Calculated properties

[DFT (PBEsol)] InSe4Y8 (space group I4/m), (101) facet, 11.3 Å film: E_vac − EF = 3.09 eV
[hybrid DFT (HSE06)] AlAs5Ga2In2 (space group I-4m2), As_In⁰, 30-atom cell: computed maximum gap around the Fermi energy = 0.620 eV, computed E_LUMO − E_HOMO = 0.620 eV
[MS1] O4VW (space group Pbcn) (remark: not the ground state): mean density of states in a window of roughly ±0.4 eV centred on EF = 0.378 states/eV per atom, spin polarization around the Fermi energy = 44.51 %, largest local magnetic moment (spin contribution) = 2.103 μ_B
[r²SCAN+rVV10] Pd6ZnSi (space group I4/mmm), (100) surface, 10.1 Å film (remark: doubtful): mean density of states in a window of roughly ±0.2 eV centred on EF = 0.521 states/eV per atom
[PBEsol+D3(BJ)] Ba2Bi2O2Te3 (space group C2/m), (010) facet, 8.7 Å film: computed band-gap energy = 1.06 eV
[rVV10] 2H-tantalum(IV) selenide (space group P6_3/mmc): lattice parameter along the a axis = 3.496 Å, unit-cell edge length c = 13.09 Å [measured: a = 3.437 Å (2H)]
[rev-vdW-DF2] Mo2S8SnTa (space group P-6m2), V_S⁰ (site 4 of 4), 36-atom cell, from the pure elements: formation energy E_f = 3.11 eV
[BEEF-vdW] AuMg4PdPt2 (space group R-3m), (10-10) facet, 5.2 Å film (remark: doubtful: it includes the strain energy of another functional's geometry): surface formation energy = 1.22 J/m²
[BEEF-vdW] Co2Se2Tl (space group I4/mmm), (101) facet, 3.6 Å film (remark: doubtful): spin polarization around the Fermi energy = -24.65 %, largest local magnetic moment (spin contribution) = 0.571 μ_B
[DFT (r2SCAN)] lead polonide (space group Fm-3m), Po_Pb⁰, 32-atom cell (remark: doubtful): M_tot per cell = 0.250 μ_B, largest local magnetic moment (spin contribution) = 0.105 μ_B
[DFT (PBEsol)] C3Nb2Zr2 (space group R3m): mean density of states in a window of roughly ±0.4 eV centred on EF = 0.486 states/eV per atom
[optB88-vdW] Au3RbSi (space group R3), Pb_Si, 1 in 7 (remark: doubtful: it includes the strain energy of another functional's geometry): substitutional energy = 0.72 eV
[BEEF-vdW] Cu3Au-type Ir3Nb, Ag_Nb, 12.5% Ag: mean density of states in a window of roughly ±0.4 eV centred on EF = 0.627 states/eV per atom
[MACE-MPA-0+D3(BJ) (machine-learned potential)] Ga6TeSe2S3 (space group P3m1), Hg substituting for Ga (site 3 of 6), 1 in 18: substitutional energy = 1.05 eV
[DFT (PBEsol)] CoFeTa4 (space group I422), Ta_Fe⁰, 24-atom cell: mean density of states in a window of roughly ±0.4 eV centred on EF = 0.990 states/eV per atom
[AM05] AlIn2Te4 (space group I-42m), Ge_In, 1 in 8 (remark: doubtful: it includes the strain energy of another functional's geometry): substitutional energy = 0.58 eV
[HSEsol+SOC] CdF2 (space group P42/mnm), (110) surface, 10.8 Å film: E_vac − E_CBM = 4.91 eV [measured: CdF2 (fluorite, Fm-3m): electron affinity 4 eV (single crystal, photoemission yield)]
[HSEsol] AsP (space group R-3m): computed band-gap energy = 0.00 eV [measured: P0.5As0.5 (alloy, Cmce): band gap 0.26 eV (absorption edge from polarised infrared reflection)]
[DFT (r2SCAN)] FePd3 (space group R-3m): lattice parameter along the a axis = 2.756 Å, unit-cell edge length c = 26.25 Å, density = 10.82 g/cm3, mean distance to the closest neighbouring atom = 2.638 Å, shortest nearest-neighbor distance = 2.598 Å
[rMS-RPBEl] AgCuTl2Cl6 (space group I4/mmm), Ga substituting for Tl, 1 in 8 (remark: doubtful: it includes the strain energy of another functional's geometry): substitutional energy = 1.06 eV
[DFT (PBEsol)] InAlAsSb (space group Pmn21), neutral As-on-Al antisite, 32-atom cell: computed E_LUMO − E_HOMO = 0.032 eV
[vdW-DF3-opt2] CaGa2Pt2 (space group P4/nmm), (100) facet, 8.2 Å film: mean density of states in a window of roughly ±0.2 eV centred on EF = 0.469 states/eV per atom
[SCAN+rVV10] CuIrS2 (space group C2/m), (100) facet, 11.7 Å film: E_vac − E_VBM = 4.07 eV
[DFT (r2SCAN)] Li3Ni2O6Sb (space group C2/m), Li_Ni⁰, 36-atom cell, from the pure elements: formation energy E_f = -1.19 eV